HSE06@PBE predicts that trigonal Sn₃S₄Se₂ (space group P3m1) has a computed band gap of 1.46 eV.
r2SCAN+rVV10 gives monoclinic ordered MoS₁.₂₅Se₀.₇₅ (space group Pm) (ordered, space group Pm, 55% unlike pairs) (remark: doubtful: it includes the strain energy of another functional's geometry) a formation energy from the elements of -0.93 eV/atom.
DFT-PBEsol gives delafossite copper indium oxide a lattice constant a of 3.309 Å, a length of lattice vector c of 17.26 Å, a density of 6.404 g/cm^3 and an average nearest-neighbor distance of 1.910 Å. As measured, CuInO2 (R-3m) has a = 3.29, c = 17.39 Å (3-layer polytype, powder).
SevenNet-0 (machine-learned potential) gives orthorhombic BaSrZrPbO₆ (space group Pmm2) a mean atomic volume of 15.7 Å^3/atom.